Compound	Space group	Functional	Result	experiment
Mg2NaAlTe4	I-42m	DFT (r2SCAN)	theoretical density 3.717 g/cm^3; mean nearest-neighbour distance 2.721 angstrom; unit-cell edge length a 6.745 angstrom; cell length c 11.96 angstrom; average distance from the Na site to its 4 nearest neighbors 3.035 angstrom	-
Ta2VSi6	C222	DFT (r2SCAN)	theoretical density 7.750 g/cm^3; mean nearest-neighbour distance 2.516 angstrom; unit-cell edge length a 4.680 angstrom; length of lattice vector b 8.213 angstrom; cell length c 6.481 angstrom; average distance from the Ta site to its 10 nearest neighbors 2.671 angstrom	-
ScAu2Si2	I4/mmm	DFT (r2SCAN)	theoretical density 9.363 g/cm^3; mean nearest-neighbour distance 2.533 angstrom; unit-cell edge length a 4.154 angstrom; cell length c 10.18 angstrom; average distance from the Au site to its 4 nearest neighbors 2.518 angstrom	-
CuYS2	Pnma	DFT (r2SCAN)	theoretical density 4.440 g/cm^3; mean nearest-neighbour distance 2.383 angstrom; unit-cell edge length a 5.743 angstrom; length of lattice vector b 3.917 angstrom; cell length c 14.40 angstrom; average distance from the Y site to its 3 nearest neighbors 2.681 angstrom	a = 13.453, b = 3.981, c = 6.291 Å (X-ray diffraction, on the paper's own axes)
WV2S2Se4	Cm	r²SCAN+D3(BJ)	theoretical density 6.359 g/cm^3; mean nearest-neighbour distance 2.432 angstrom; unit-cell edge length a 15.67 angstrom; length of lattice vector b 3.263 angstrom; cell length c 7.304 angstrom; β (conventional cell) 111.4 deg	-
MnRh	Pmma	DFT (PBEsol)	theoretical density 10.56 g/cm^3; mean nearest-neighbour distance 2.555 angstrom; unit-cell edge length a 4.149 angstrom; length of lattice vector b 2.659 angstrom; cell length c 4.500 angstrom; average distance from the Rh site to its 12 nearest neighbors 2.605 angstrom	-
MgHgBeS3	Imm2	DFT (r2SCAN)	theoretical density 4.433 g/cm^3; mean nearest-neighbour distance 2.320 angstrom; unit-cell edge length a 3.793 angstrom; length of lattice vector b 3.821 angstrom; cell length c 17.06 angstrom; average distance from the Be site to its 4 nearest neighbors 2.192 angstrom	-
Zn4HgO5	I4/m	DFT (r2SCAN)	theoretical density 8.401 g/cm^3; mean nearest-neighbour distance 2.060 angstrom; unit-cell edge length a 7.047 angstrom; cell length c 4.316 angstrom; average distance from the Zn site to its 6 nearest neighbors 2.175 angstrom	-
Sc2Pd2CuAu	Amm2	DFT (r2SCAN)	theoretical density 9.284 g/cm^3; mean nearest-neighbour distance 2.762 angstrom; unit-cell edge length a 4.818 angstrom; length of lattice vector b 4.844 angstrom; cell length c 8.633 angstrom; average distance from the Cu site to its 10 nearest neighbors 2.825 angstrom	-
CaYGe2	Amm2	DFT (r2SCAN)	theoretical density 4.856 g/cm^3; mean nearest-neighbour distance 2.816 angstrom; unit-cell edge length a 3.942 angstrom; length of lattice vector b 4.409 angstrom; cell length c 10.79 angstrom; average distance from the Ge site to its 2 nearest neighbors 2.622 angstrom	-
Cd4S3Se	I4/mmm	DFT (r2SCAN)	theoretical density 6.188 g/cm^3; mean nearest-neighbour distance 2.727 angstrom; unit-cell edge length a 5.517 angstrom; cell length c 11.02 angstrom; average distance from the Cd site to its 6 nearest neighbors 2.757 angstrom	-
MgCaScIn	F-43m	DFT (r2SCAN)	theoretical density 3.679 g/cm^3; mean nearest-neighbour distance 3.203 angstrom; unit-cell edge length a 7.397 angstrom; average distance from the Ca site to its 8 nearest neighbors 3.203 angstrom	-
inverse perovskite Lu3InN	-	DFT (r2SCAN)	theoretical density 10.75 g/cm^3; mean nearest-neighbour distance 2.521 angstrom; unit-cell edge length a 4.656 angstrom; average distance from the Lu site to its 2 nearest neighbors 2.328 angstrom	a = 4.672 Å (cubic)
RbAlBrCl5	P1	DFT (r2SCAN)	theoretical density 2.249 g/cm^3; mean nearest-neighbour distance 2.327 angstrom; unit-cell edge length a 6.030 angstrom; length of lattice vector b 6.662 angstrom; cell length c 7.021 angstrom; average Br nearest-neighbor distance 2.245 angstrom	-
MgZnO2	I4_1/amd	DFT (r2SCAN)	theoretical density 5.311 g/cm^3; mean nearest-neighbour distance 2.099 angstrom; unit-cell edge length a 4.230 angstrom; cell length c 8.505 angstrom; average distance from the Zn site to its 6 nearest neighbors 2.130 angstrom	-
iron diboride	Pmmn	DFT (PBEsol)	theoretical density 5.728 g/cm^3; mean nearest-neighbour distance 1.869 angstrom; unit-cell edge length a 2.752 angstrom; length of lattice vector b 4.373 angstrom; cell length c 3.733 angstrom; average distance from the Fe site to its 8 nearest neighbors 2.053 angstrom	-